Computed values

With HSE06+D3, we obtain for C8H8O2Te2 [P-1] (+0.5% biaxial strain in the (001) plane) a maximum first-shell Te–neighbour separation r_max of 2.123 Å.
Calculations on UNi5 [F-43m, no. 216] with LDA+SOC yield a lowest Γ-point phonon frequency excluding acoustic modes (imaginary reported as negative) of 88.77 1/cm.
Calculations on Ca3PtCu [P21/m, no. 11] with r²SCAN yield a formation enthalpy of -0.52 eV atom⁻¹.
With r²SCAN, we obtain for Ba2InP2 [Cmc21, no. 36] (+1% isotropic strain within the (001) plane) a maximum first-shell P–neighbour separation r_max of 2.676 Å and a perpendicular strain ε_⊥ along the (001) normal of -0.897 %.
Calculations on FeZnGe2O6 [R3, no. 146] with PET-OMat-S (machine-learned potential) yield an elastic constant C44 of 25.44 GPa, a VRH Poisson's ratio of 0.352, an aggregate compressional wave velocity V_P of 6.244 km s⁻¹, an isotropic aggregate V_S of 2.987 km s⁻¹ and an elastic Debye temperature θ_D of 457.1 K.
With vdW-DF-C09, we obtain for CdSbP [R3m, no. 160] a V/N of 23.3 Å³/atom.
With HSE06+D3(BJ), we obtain for silicon disulfide [I4/mcm, no. 140] a strong-absorption edge at α = 10 × 10⁴ cm⁻¹ of 5.296 eV, a reflectance at 589 nm of 12.29 %, a real refractive index (589 nm) of 2.080, a 589 nm extinction coefficient of 0.000, a real refractive index (193 nm) of 3.176 and a 193 nm extinction coefficient of 0.705.
With CHGNet 0.3.0 (machine-learned potential), we obtain for SiC2N4 [Pn-3m, no. 224] (+1% isotropic strain within the (001) plane) an E_strained − E_unstrained of -0.145 meV per atom and a mean in-plane stress σ_∥ (positive = tensile) of -0.148 GPa.
With HSE06+D3, we obtain for YZnPTe [R-3m, no. 166] a ρ of 5.146 g/cm^3, a mean distance to the closest neighbouring atom of 2.698 Å, a lattice parameter a of 4.110 Å, a c of 41.40 Å and an average distance from the Te site to its 3 nearest neighbors of 2.927 Å.
With MACE-MPA-0+D3(BJ) (machine-learned potential), we obtain for carbon dioxide-III [Cmce, no. 64] a V/N of 16.8 Å³/atom. Experimentally, CO2 (Pa-3) has a volume of 14.82 Å³/atom (150 K, diffraction).
With PBEsol, we obtain for CaMgIn2Al [I-4m2] a DOS near E_F (about ±0.2 eV) of 0.246 states/eV per atom.
With HSE06+D3(BJ), we obtain for HfZrTiTe6 [Cm, no. 8] (uniaxial [010] strain of +2%, laterally clamped) a DOS near E_F (about ±0.2 eV) of 0.150 states/eV per atom.
Calculations on C4Cl4S3 [P-1, no. 2] (pressurized to 4.5 GPa) with r2SCAN+D3(BJ) yield a hole conductivity effective mass (directional harmonic mean) of 3.206 m_0.
With PBEsol, we obtain for Co2CuSi2 [R3m] a V/N of 10.8 Å³/atom.
With r²SCAN, we obtain for Au7Al3 [C2/m, no. 12] a ρ of 14.05 g/cm^3, a mean distance to the closest neighbouring atom of 2.558 Å, a lattice parameter a of 14.27 Å, a lattice parameter b of 4.207 Å, a c of 5.758 Å and a lattice parameter β (conventional cell) of 93.14 °.
With PET-MAD-S 1.6 (machine-learned potential), we obtain for NbRu3O8 [C2/m, no. 12] (pressurized to 10 GPa) a V/N of 10.4 Å³/atom.